First-principles data

B2 BePd by PBE => intraband plasma frequency ω_p (isotropic average) 7.050 eV, ρ × λ (directional average) 7.871 10⁻¹⁶ Ω m²
beta-GaS by PBE+D3(BJ) => cell parameter a 3.588 angstrom, unit cell dimension c 15.39 angstrom, mass density 3.940 g/cm^3, mean nearest-neighbour (NN) spacing 2.341 angstrom, shortest S nearest-neighbour distance 2.341 angstrom, d_max from S to its first coordination shell 2.341 angstrom; vs expt.: a = 3.585, c = 15.5 Å (hP8), density 3.86 g/cm³ (298 K)
AgP2SbSe6 in C2 by LDA => calculated E_g (direct) 0.791 eV
MgBi2TiO6 in R3, -0.8% biaxial strain in the (0001) plane by LDA => CBM effective mass 0.89 m₀
RuNi3Si8 in Cmmm, +0.5% biaxial strain in the (001) plane by GFN1-xTB (tight binding) => V/N 15.3 A^3/atom
ZrSiC2 in P3m1, -0.8% biaxial strain in the (0001) plane by r2SCAN (remark: without LO-TO splitting) => highest-frequency Γ mode without LO–TO splitting 845 1/cm
Ca3GeAs in Pm-3m by MS2 => near-Fermi-level density of states (DOS, window half-width ≈ 0.2 eV) 0.906 states/eV per atom, shear modulus (VRH average) 21.57 GPa, Young's modulus (Voigt–Reuss–Hill average) 53.42 GPa, elastic stiffness c11 75.21 GPa, elastic stiffness c12 13.47 GPa, elastic stiffness c44 16.91 GPa
1T-TiSe2 in P-3m1, +1% biaxial strain in the (0001) plane by vdW-DF-cx => V/N 21.9 A^3/atom; vs expt.: unstrained TiSe2 (P-3m1): volume 21.80 Å³/atom (diffraction)
Cd2ZnSTe2 in Imm2, +2% biaxial strain in the (001) plane, other dimensions held by Stillinger-Weber (force field) => strain energy per atom 7.835 meV per atom, average in-plane stress (tensile positive) 2.138 GPa
VNb2N3 in C2/m by r2SCAN => average nearest-neighbor distance at the 6-coordinate V site 2.121 angstrom
RhS2 in Pnnm by PBEsol => V/N 15.8 A^3/atom; vs expt.: RhS2 (Pa-3): volume 14.40 Å³/atom (diffraction)
ordered MgS0.8Se0.2 in I-4m2 by PBEsol => formation energy -1.37 eV per atom
Sb4STe5 in Pm, -3% uniaxial strain along [001] by PBE+D3(BJ) => V/N 29.9 A^3/atom
Fe2CoNi in Pmmm, -1% uniaxial strain along [010] by MACE-MPA-0 (machine-learned potential) => V/N 11.5 A^3/atom
Ba2BiTaO6 in Pmm2 by HSE06@PBE => calculated energy gap 3.09 eV; vs expt.: Ba2BiTaO6 (R-3): band gap 3.2 eV (film, 40 nm, optical absorption)
InTe in P6_3/mmc by LDA (remark: doubtful: it includes the strain energy of another functional's geometry) => total energy with respect to the R3m structure -1.97 meV per atom